crystal  symmetry  case  method  V/N [Å^3/atom]  observed
Li2FeCoP2  P-4m2  -1% biaxial strain in the (001) plane  DFT (PBE)  12.9  -
Na5InSe2S2  P21  +1% uniaxial strain along [001]  PET-MAD-S 1.6 (machine-learned potential)  24.8  -
CdO  P4_2/mnm  -  DFT (PBE)  17.9  CdO (Fm-3m): volume = 12.94 Å³/atom (diffraction)
GaAl2Sb2As  P3m1  +1% biaxial strain in the (10-10) plane  PET-OMAD-S (machine-learned potential)  27.1  -
KLaTi2O6  I-42m  -  DFT (PBEsol)  11.7  -
berlinite (AlPO4)  -  at 15 GPa  PET-OMat-S (machine-learned potential)  10.4  AlPO4 (P3121) at ambient pressure: volume = 12.89 Å³/atom (diffraction)
Sc2In3AlN6  Fmmm  -  DFT (r2SCAN)  11.6  -
SiC  R-3m  +0.8% uniaxial strain along [11-20]  DFT (PBE)  11.2  unstrained SiC (R3m): volume = 10.36 Å³/atom (diffraction)
ordered Mg0.5Zn0.5O  Cm  -  rigid-ion Morse (force field)  11.8  -
orthorhombic tridymite (SiO2)  C2221  -  Vashishta (force field)  14.4  volume = 15.08 Å³/atom (diffraction)
2H-AlN  -  -  SevenNet-l3i5 (machine-learned potential)  10.6  volume = 10.43 Å³/atom (diffraction)
Ti3TaAl8  Imm2  -  EAM (force field)  17.1  -
MgZn7O8  Pm  +0.8% uniaxial strain along [010]  rigid-ion Morse (force field)  11.7  -
Zn2HfSiO6  R3  -  DFT (PBE)  10.3  -
ordered W0.75Mo0.25B2  P3m1  -0.8% uniaxial strain along [0001]  DFT (PBE)  9.2  -
BN  P-6m2  -1% uniaxial strain along [11-20]  GFN1-xTB (tight binding)  9.2  unstrained BN (F-43m): volume = 5.91 Å³/atom (diffraction)
ZnSn3O4  P4/mmm  -  DFT (PBE)  18.1  -
Au2CoGaF7  Imma  -  PBE+U  14.2  -
PtAu  Pm-3m  -  DFT (PBEsol)  16.0  -
austenitic Ni2MnGa  -  +1% biaxial strain in the (001) plane  DFT (PBE)  12.3  -
Te  Pm-3m  -2% uniaxial strain along [110]  rSCAN  32.2  unstrained Te (P3121): volume = 34.00 Å³/atom (diffraction)
PdNiIn2Sn4  P-3m1  -  SevenNet-l3i5 (machine-learned potential)  24.0  -
WPbSi2O8  Pmmm  at 7.5 GPa  PET-OMAD-S (machine-learned potential)  10.1  -
YTaO4  P-4m2  at 3 GPa  r²SCAN+SOC  11.2  YTaO4 (P2/c) at ambient pressure: volume = 12.25 Å³/atom (diffraction)